DFT results

When InGaAl2Se6 (P-3m1) is calculated with DFT-PBEsol, the DOS near E<sub>F</sub> (about ±0.2 eV) is 0.349 states/eV per atom.
We ran GFN1-xTB (tight binding) on InAl5P6 (Cm) (-3% uniaxial strain along [010]) and found that its E<sub>strained</sub> − E<sub>unstrained</sub> is 6.201 meV/atom and its uniaxial normal stress (compression negative) is -3.027 GPa.
We ran LAK on Sb3Ga2P4As (R3m) and found that its DOS near E<sub>F</sub> (about ±0.2 eV) is 0.147 states/eV per atom.
We ran DFT-r2SCAN on plumbous fluoride (P4<sub>1</sub>2<sub>1</sub>2) and found that its calculated minimum vertical band gap is 4.756 eV. Measurements on PbF2 (cubic, Fm-3m) find a band gap of 5.0 eV.
When TiPtSi<sub>2</sub> (Pmmm) is calculated with PET-OMat-S (machine-learned potential) (remark: doubtful: it relaxed to a cell whose proportions differ from the given one's by over 8%), the cell volume per atom is 14.3 Å³ per atom.
We ran vdW-DF-cx on Li<sub>2</sub>FeMn<sub>3</sub>O<sub>8</sub> (R3m) (remark: doubtful) and found that its DOS near E<sub>F</sub> (about ±0.4 eV) is 0.315 states/eV per atom and its spin polarization near E<sub>F</sub> is 5.37 %.
When HgZnS2 (P3m1) (+1% biaxial strain in the (10-10) plane, other dimensions held) is calculated with PBE+D3(BJ), the frequency of the lowest Γ-point optical mode (negative values denote imaginary frequencies) is 28.80 cm⁻¹.
When yttrium monoaluminate (R-3) is calculated with WC, the calculated minimum vertical band gap is 4.820 eV.
We ran SevenNet-0 (machine-learned potential) on ZnPdO<sub>2</sub> (Pmna) and found that its cell volume per atom is 12.7 Å³ per atom.
We ran MACE-MPA-0 (machine-learned potential) on GeSi<sub>2</sub>O<sub>6</sub> (C222) (uniaxial [100] strain of +1%) and found that its E<sub>strained</sub> − E<sub>unstrained</sub> is 0.585 meV/atom and its uniaxial normal stress (compression negative) is 1.271 GPa.
When CdHgS<sub>2</sub> (P3m1) (under biaxial strain of +1.6% in the (10-10) plane) is calculated with DFT (LDA), the E<sub>strained</sub> − E<sub>unstrained</sub> is 3.036 meV/atom and the average in-plane normal stress (+ tensile, − compressive) is 1.240 GPa.
We ran DFT-r2SCAN on NbNiSi (F-43m) and found that its cell volume per atom is 15.0 Å³ per atom.
We ran GW (G0W0@PBE) on WMoTeSe<sub>3</sub> (P1) (uniaxial [001] strain of +2%) and found that its calculated minimum vertical band gap is 1.544 eV.
When barium aluminum tantalate (P4/mmm) is calculated with RPBE (remark: doubtful), the electron effective mass is 0.43 m₀.
When copper aluminium ditelluride (P3m1) (under biaxial strain of -1% in the (0001) plane) is calculated with PET-OMAD-S (machine-learned potential) (remark: without LO-TO splitting), the maximum zone-center phonon frequency (no LO-TO splitting) is 366 cm⁻¹.
We ran rSCAN on CdZnIn<sub>4</sub>O<sub>8</sub> (F-43m) (remark: doubtful) and found that its hole effective mass (harmonic mean over directions) is 3.581 m₀.
When β-tritin tetranitride is calculated with PET-MAD-S 1.6 (machine-learned potential), the C<sub>44</sub> is 31.15 GPa.
We ran HSE06@PBE on K<sub>4</sub>InTaCl<sub>12</sub> (R-3m) (under biaxial strain of -3% in the (0001) plane) and found that its calculated minimum vertical band gap is 2.940 eV.
When α′-Ag<sub>3</sub>In is calculated with DFT-PBE (remark: doubtful), the DOS near E<sub>F</sub> (about ±0.2 eV) is 0.316 states/eV per atom.
When Sn<sub>2</sub>ZrTiO<sub>6</sub> (P4mm) is calculated with DFT-PBEsol, the cell volume per atom is 13.5 Å³ per atom.
When Ti<sub>3</sub>C<sub>2</sub>Si (P6<sub>3</sub>/mmc) (under biaxial strain of -1.5% in the (0001) plane) is calculated with DFT-PBE, the strain perpendicular to the (0001) plane is 0.840 %.
When caesium iodide (P6<sub>3</sub>/mmc) (under 1 GPa pressure) is calculated with PET-MAD-S 1.6 (machine-learned potential), the C<sub>44</sub> is 11.28 GPa.
When zinc-blende aluminium nitride is calculated with DFT-PBE, the polycrystalline P-wave velocity is 10.48 km/s, the polycrystalline shear wave velocity is 6.172 km/s and the Debye temperature (elastic) is 925.7 K. In experiments on AlN (P63mc), the longitudinal speed of sound is 10.7 km/s (ceramic, density 3.23 g/cm3) and the transverse speed of sound is 6.27 km/s (ceramic, hot pressed, 1% porosity). In experiments on AlN (wurtzite, P63mc), the Debye temperature is 950 K (0 K, calorimetric).
When TiIr3O8 (P2/m) (+3% uniaxial strain along [001]) is calculated with SevenNet-0 (machine-learned potential), the cell volume per atom is 11.1 Å³ per atom.
When SiO2 (P6422) (+1.6% biaxial strain in the (0001) plane) is calculated with Vashishta (force field) (remark: without LO-TO splitting), the maximum zone-center phonon frequency (no LO-TO splitting) is 568 cm⁻¹. When unstrained SiO2 (P42/mnm) is measured, the highest zone-centre phonon is 966.2 cm⁻¹ (Raman).
When TaWSSe<sub>3</sub> (P3m1) (under biaxial strain of +0.75% in the (0001) plane) is calculated with optB88-vdW, the cell volume per atom is 21.6 Å³ per atom.
We ran DFT (LDA) on Ga<sub>2</sub>InAl<sub>2</sub>N<sub>5</sub> (R3m) (under biaxial strain of +1% in the (0001) plane) and found that its cell volume per atom is 9.5 Å³ per atom.
When InGaAl2Sb4 (Cm) is calculated with DFT-PBEsol, the shortest In–neighbor distance in the first coordination shell is 2.780 Å and the distance from indium to the furthest atom in its first coordination sphere is 2.811 Å.
We ran DFT-PBEsol on cubic SrVO<sub>3</sub> (Pm-3m) (under biaxial strain of +2.4% in the (110) plane) and found that its density is 5.402 g/cm3, its mean distance to the closest neighbouring atom is 2.072 Å, its shortest O–neighbor distance in the first coordination shell is 1.917 Å, its distance from oxygen to the furthest atom in its first coordination sphere is 1.953 Å and its strain perpendicular to the (110) plane is -1.498 %.
We ran PBE+D3(BJ) on Ge4SSe7 (C2) (+1% biaxial strain in the (010) plane) and found that its calculated minimum vertical band gap is 1.895 eV.
We ran MACE-MPA-0 (machine-learned potential) on BaCaRu<sub>2</sub>O<sub>6</sub> (I-42m) and found that its cell volume per atom is 12.7 Å³ per atom.
When CsRbSr2Cl6 (Amm2) (+1% biaxial strain in the (001) plane, other dimensions held) is calculated with HSE06@PBE, the calculated minimum vertical band gap is 6.550 eV.